DFT results

Q: What does PBE+D3 give for zinc-blende copper monochloride in F-43m?
A: The formation enthalpy is -0.39 eV atom⁻¹.
Measurements on it find a formation enthalpy of -137.2 kJ/mol, or -0.711 eV/atom (nantokite, 298 K).

Q: What does optB88-vdW give for Mn5Si3-type pentatitanium trisilicide?
A: The formation enthalpy is -0.72 eV atom⁻¹.
In the lab, it shows a formation enthalpy of -580.3 kJ/mol (298 K).

Task: estimate the revPBE+D3 result for Heusler Ni<sub>2</sub>MnSn (remark: D3 may have made this false).
Answer: unit-cell parameter a 5.973 Å
Experimentally, it has a = 6.052 Å (L2_1).

Q: What does r2SCAN give for C15 Laves phase CeIr<sub>2</sub>?
A: The V/N is 18.2 A^3/atom.

Task: estimate the HSE06 result for PdPb<sub>2</sub> in I4/mcm.
Answer: Debye characteristic temperature 149 K
Experiment gives it a Debye temperature of 152 K (calorimetric, low-temperature specific heat).

Q: What does r2SCAN give for In(OH)<sub>3</sub> (indium trihydroxide) in R-3?
A: The E<sub>coh</sub> is 3.92 eV atom⁻¹.

Q: What does r2SCAN give for tetragonal triuranium silicide?
A: The V/N is 19.1 A^3/atom.
In the lab, U3Si (I4/mcm) shows a volume of 19.77 Å³/atom (diffraction).

Q: What does revPBE+D3 give for spinel CuRh2S4 in Fd-3m?
A: The unit-cell parameter a is 9.696 Å.
As measured, it has a = 9.791 Å (diffraction).

Q: What does HSE06 with spin-orbit coupling give for rock-salt RbBr in Fm-3m (on the r2SCAN+rVV10 structure)?
A: The computed electronic band gap is 5.36 eV.
In the lab, it shows a band gap of 7.5 eV (at an uncertain temperature).

Task: estimate the MS2 result for CsLaP<sub>4</sub>O<sub>12</sub> in P2<sub>1</sub>.
Answer: V/N 16.4 A^3/atom
Measurements on CsLaP4O12 (P21) find a volume of 16.23 Å³/atom (293 K, diffraction).

Q: What does PBE0 give for zinc-blende ZnS in F-43m?
A: The V/N is 19.9 A^3/atom.
In experiments on it, the volume is 20.51 Å³/atom (diffraction).

Task: estimate the BEEF-vdW, Reuss's bound, as under hydrostatic pressure result for mcconnellite (copper(I) chromite).
Answer: incompressibility 129 GPa
Measurements on CuCrO2 (R-3m) find a bulk modulus of 156.7 GPa (powder, high-pressure X-ray diffraction).

Task: estimate the LDA result for Nb<sub>2</sub>CAs MAX phase.
Answer: unit-cell parameter a 3.282 Å and lattice parameter c 11.828 Å
In experiments on it, a = 3.31, c = 11.9 Å (MAX phase).

Task: estimate the rev-vdW-DF2 result for Cs<sub>2</sub>HgCl<sub>4</sub> (caesium tetrachloromercurate) in Pnma.
Answer: formation enthalpy -1.58 eV atom⁻¹

Q: What does BLYP give for scheelite SrWO4 in I41/a (remark: the highest of several in any direction)?
A: The zone-centre longitudinal optic mode frequency is 855 cm-1.

Q: What does vdW-DF3-opt2 give for sillenite Bi<sub>12</sub>TiO<sub>20</sub>?
A: The unit-cell parameter a is 10.194 Å.
Experimentally, it has a = 10.188 Å (X-ray diffraction).

Q: What does r2SCAN give for rock-salt strontium monotelluride in Fm-3m?
A: The E<sub>coh</sub> is 4.07 eV atom⁻¹.
As measured, SrTe (Fm-3m) has a cohesive energy of 165 kcal/mol, or 3.58 eV per atom.

Task: estimate the vdW-DF3-opt2 result for η-AuSn<sub>4</sub> in Ccce.
Answer: unit-cell parameter a 6.606 Å, b lattice parameter 11.833 Å and lattice parameter c 6.581 Å
As measured, it has a = 6.547, b = 11.757, c = 6.496 Å (X-ray diffraction, on the paper's own axes).

Task: estimate the SCAN result for orthorhombic disilver sulfate in Fddd.
Answer: computed lowest direct bandgap 1.85 eV

Q: What does r2SCAN0 give for clausthalite (lead monoselenide) (on the r2SCAN+rVV10 structure)?
A: The computed electronic band gap is 1.49 eV.
Experiment gives PbSe (Fm-3m) a band gap of 0.26 eV (NaCl type, at L).

Task: estimate the LC-ωPBE result for Li3N in P6/mmm (on the r2SCAN structure).
Answer: computed electronic band gap 6.68 eV
In the lab, it shows a band gap of 2.2 eV (300 K).

Q: What does revPBE give for ErPdSb in F-43m?
A: The formation enthalpy is -1.09 eV atom⁻¹.

Task: estimate the RPBE result for Rb<sub>2</sub>ZrF<sub>6</sub> (rubidium hexafluorozirconate) in P-3m1 (remark: the highest of several in any direction).
Answer: zone-centre longitudinal optic mode frequency 531 cm-1

Task: estimate the vdW-DF2 result for diamond cubic Si in Fd-3m (remark: the same as without the splitting, since it has no polar mode).
Answer: highest zone-center phonon frequency with LO-TO splitting 490 cm-1
Experiment gives it a zone-centre LO phonon of 64.35 meV, or 519 cm⁻¹.

Task: estimate the r2SCAN0 result for ScCl3 in R-3.
Answer: unit-cell parameter a 6.408 Å and lattice parameter c 18.423 Å
Experiment gives ScCl3 (R-3) a = 6.378, c = 17.79 Å (293 K, diffraction).

Q: What does revPBE give for hcp hafnium metal in P6<sub>3</sub>/mmc?
A: The isotropic modulus of rigidity is 55.8 GPa, the aggregate Young's modulus is 142 GPa, the isotropic Poisson's ratio is 0.271, the C<sub>11</sub> is 177 GPa, the C<sub>12</sub> is 66.8 GPa and the C<sub>13</sub> is 63.7 GPa.
Experiment gives Hf (P63/mmc) a shear modulus of 56 GPa (hcp), a Young's modulus of 138 GPa (hexagonal, 298 K), a Poisson's ratio of 0.26 (hcp, 298 K), a C11 of 181.1 GPa (single crystal, 300 K), a C12 of 74.5 GPa (single crystal) and a C13 of 65.8 GPa (hcp, single crystal, 73 K, contains 4.1 mass% Zr).

Task: estimate the revTPSS result for AuBe5-type ZrNi<sub>5</sub>.
Answer: formation enthalpy -0.32 eV atom⁻¹
Measurements on it find a formation enthalpy of -209.9 kJ/mol (powder, calorimetry).

Q: What does RPBE give for gray As in R-3m (remark: it relaxed far from the starting structure; from a calculation that gave no moduli)?
A: The C<sub>11</sub> is 69.0 GPa, the C<sub>12</sub> is 12.2 GPa, the C<sub>13</sub> is 0.2 GPa, the C<sub>33</sub> is 0.4 GPa, the C<sub>44</sub> is 0.2 GPa and the C<sub>66</sub> is 28.4 GPa.
When As (R-3m) is measured, the C11 is 123.6 GPa (295 K, quoted from Pace et al.), the C12 is 30.3 GPa (trigonal, single crystal, 298 K), the C13 is 64.3 GPa (single crystal, ultrasonic pulse echo), the C33 is 58.7 GPa (trigonal, single crystal, 298 K), the C44 is 22.6 GPa (α-As) and the C66 is 50 GPa (single crystal, ultrasonic pulse echo).

Q: What does r2SCANh give for tarapacaite (dipotassium chromate)?
A: The optical permittivity ε<sub>opt</sub> is 2.64.

Task: estimate the PBE0 result for orthoferrite YbFO (remark: in its own antiferromagnetic order).
Answer: magnetic moment 0.00 Bohr magnetons per atom
When it is measured, the saturation moment per atom is 0.009 μB (orthoferrite, in a saturating field, weak ferromagnetic moment of canted antiferromagnet).

Q: What does HSE06 give for Na<sub>2</sub>CdGe<sub>2</sub>Se<sub>6</sub> in Cc?
A: The computed electronic band gap is 2.48 eV.

Q: What does optB88-vdW give for Gd<sub>4</sub>GaSbS<sub>9</sub> in Aea2 (remark: in its own antiferromagnetic order)?
A: The magnetic moment is 0.00 Bohr magnetons per atom.